Computed values

Crystal, Symmetry, System, Method, Remark, Result, expt.
HfTa4C5 (tetratantalum hafnium pentacarbide), #71, -, MACE-MPA-0 (machine-learned potential), -, bulk modulus K 362 GPa, -
ordered Ge0.25Si0.75C, #8, (001)-plane biaxial strain: +1%, PBEsol, -, mean density of states in a window of roughly ±0.2 eV centred on EF 0.157 states/eV per atom, -
YNbO4 (yttrium niobate), #4, -, PBEsol, -, CBM effective mass 1.50 mₑ, -
GaAl4As5, Cm, -, MACE-MPA-0 (machine-learned potential), without LO-TO splitting, ω_max(Γ) 338 cm-1, -
rock-salt rubidium bromide, #225, under 2 GPa pressure, r2SCAN, -, "calculated direct gap Eg,dir 5.183 eV", RbBr (Fm-3m) at ambient pressure: band gap = 7.7 eV (single crystal)
PdTe4Ti, #164, -, rev-vdW-DF2, -, ρ0 × λ (∥ c) 60.98 10⁻¹⁶ Ω m², -
MoO8TaV2, #65, -0.75% [100] uniaxial strain, PBE, -, d_max from Mo to its first coordination shell 2.029 Å; mean ε_trans 0.197 %, -
baddeleyite-type titania, #14, (100)-plane biaxial strain: +2%, PBEsol, -, V/N 10 Å³/atom, unstrained TiO2 (P21/c): volume = 8.68 Å³/atom (diffraction)
Bi4Ni3, #12, (001)-plane biaxial strain: +2%, PBE, -, mean density of states in a window of roughly ±0.2 eV centred on EF 0.524 states/eV per atom; E_strained − E_unstrained 4.934 meV/atom; mean in-plane stress σ∥ (positive = tensile) 1.777 GPa, -
ordered SnTe0.5S0.5, #123, same cell size and shape as Pb2TeS, PBEsol, -, average nearest-neighbor distance 3.104 Å; average Sn-site bond length (6 nearest neighbors) 3.105 Å, -
ordered Mg0.75Zn0.25O, #221, -, PW91, -, calculated band gap 2.4 eV, -
CO2 (carbon dioxide), #5, (001)-plane biaxial strain: -3%, PET-MAD-S 1.6+D3(BJ) (machine-learned potential), -, V/N 9 Å³/atom, "unstrained CO2 (Pa-3): volume = 14.82 Å³/atom (150 K, diffraction)"
Ge2N2O, #36, (001)-plane biaxial strain: +3%, PET-OMAD-S (machine-learned potential), -, V/N 15 Å³/atom, unstrained Ge2N2O (Cmc21): volume = 13.68 Å³/atom (diffraction)
Ta2O5 (tantala), #59, "+3% strain along the [001] axis, no transverse cell relaxation", PBE, -, CBM effective mass 0.53 mₑ, -
AsGa3PSb, #44, -, PBE, without LO-TO splitting, ω_max(Γ) 319 cm-1, -
NaSb, #14, "under biaxial strain of -2.4% in the (100) plane, other dimensions fixed", PBEsol, -, CBM effective mass 0.24 mₑ, -
NiAs-type platinum monobismuthide, -, -, MACE-MPA-0 (machine-learned potential), -, Hill shear modulus 27.14 GPa; VRH Young's modulus 74.74 GPa; C11 127.3 GPa; C12 91.52 GPa; C13 72.57 GPa; C33 188.9 GPa, -
MgZn2O3, Imm2, at 20 GPa, HSE06@PBE, -, "calculated direct gap Eg,dir 3.663 eV", "MgZn2O3 (alloy, P63mc): band gap = 3.99 eV (film, optical transmission)"
Co2FeMnNi2Pt2, #123, -, r2SCAN, -, mean density of states in a window of roughly ±0.4 eV centred on EF 0.716 states/eV per atom; spin polarization around the Fermi energy -50.41 %; largest single-site spin moment (m_max) 3.666 μ_B, -
BaCuFTe, #129, -, HSE03, -, calculated band gap 1.6 eV, "band gap = 2.3 eV (298 K, bulk sample)"
Ta3NbO10, Pm, -, LDA, -, CBM effective mass 0.70 mₑ, -
Li5SbO5, C2/m, -, HSE06@PBE, -, calculated band gap 4.6 eV, -
Li2NbO6Ta, #148, -1% [11-20] uniaxial strain, HSE06@PBE, -, calculated band gap 4.8 eV, -
MgZn2Se3, Imm2, +4.5% uniaxial strain along [001], PET-OMat-S (machine-learned potential), -, E_strained − E_unstrained 6.550 meV/atom; uniaxial tensile stress (negative in compression) 1.982 GPa, -